[r²SCAN] tetragonal Mn₃CoGa₄ (#123), on the lattice of Mn3CoAl4 (remark: doubtful): total magnetic moment per atom = 1.0 μ_B/atom
[HSE06+D3(BJ)] trigonal Sn₃S₃Se₂Te (#156), +0.8% biaxial strain in the (0001) plane: computed electronic band gap = 0.0 eV
[LDA] orthorhombic Zr₂Ag (#65): near-Fermi-level density of states (DOS, window half-width ≈ 0.2 eV) = 1.468 states/eV per atom
[PBEsol] orthorhombic Y₂MnFe₃Ge₄ (#21): total magnetic moment per atom = 0.5 μ_B/atom
[MACE-MPA-0 (machine-learned potential)] tetragonal Mn₃PtN (#115) (remark: doubtful): average volume per atom = 12 Å^3/atom; vs experiment: Mn3PtN (Pm-3m): volume 12.53 Å³/atom (diffraction)
[HSE06] tetragonal Al₂SnTe (#122), on the lattice of Al2SnSe: average electron effective mass = 0.36 m0
[PBEsol] rhombohedral Cs₃K₃Sb₂ (#166): average volume per atom = 54 Å^3/atom
[GFN1-xTB (tight binding)] hexagonal PbTe (lead(II) telluride) (#186) (remark: doubtful: it relaxed to a cell whose proportions differ from the given one's by over 8%): average volume per atom = 32 Å^3/atom; vs experiment: PbTe (Fm-3m): volume 33.61 Å³/atom (298 K, diffraction)